{"formula": "Ag2HgGeTe2Se2", "sg": "P1", "xc": "CAM-B3LYP", "calculated band gap [eV]": 2.73}
{"formula": "RuNi3Al4(110)", "sg": "P4/mmm", "case": "10.4 Å film", "xc": "HISS", "calculated band gap [eV]": 0.00}
{"formula": "Ni2Cu3Al2In3", "sg": "Cm", "xc": "DFT-HSE06", "calculated band gap [eV]": 0.00}
{"formula": "LiO(001)", "sg": "Pnma", "case": "6.2 Å film", "expt.": "bulk LiO (P63/mmc): optical gap = 3.0 eV (powder, 295 K, UV/Vis diffuse reflectance)", "xc": "DFT-HSE06", "calculated band gap [eV]": 3.92}
{"formula": "MgLaPd2Ge2", "sg": "P-3m1", "xc": "DFT-HSE06", "calculated band gap [eV]": 0.00}
{"formula": "ScZrIn", "sg": "P63/mmc", "xc": "DFT-r2SCAN", "calculated band gap [eV]": 0.00}
{"formula": "Ni3Cu(100)", "sg": "Imm2", "case": "4.9 Å film", "xc": "PBEsol+DMFT", "calculated band gap [eV]": 0.00}
{"formula": "ZnCd5Be2S4Te4", "sg": "Cm", "xc": "DFT-HSE06", "calculated band gap [eV]": 1.52}
{"formula": "cubic Mg2Si(311)", "case": "11.4 Å film", "expt.": "bulk Mg2Si (cubic, Fm-3m): band gap = 0.77 eV", "xc": "N12", "calculated band gap [eV]": 0.00}
{"formula": "LaYO2Te(100)", "sg": "I4mm", "case": "4.0 Å film", "xc": "DFT-HSE06", "calculated band gap [eV]": 2.63}
{"formula": "HfRuFeGa", "sg": "F-43m", "xc": "PBEsol+DMFT", "calculated band gap [eV]": 0.00}
{"formula": "Cs2Se(010)", "sg": "Fdd2", "case": "4.8 Å film", "xc": "HISS", "calculated band gap [eV]": 2.43}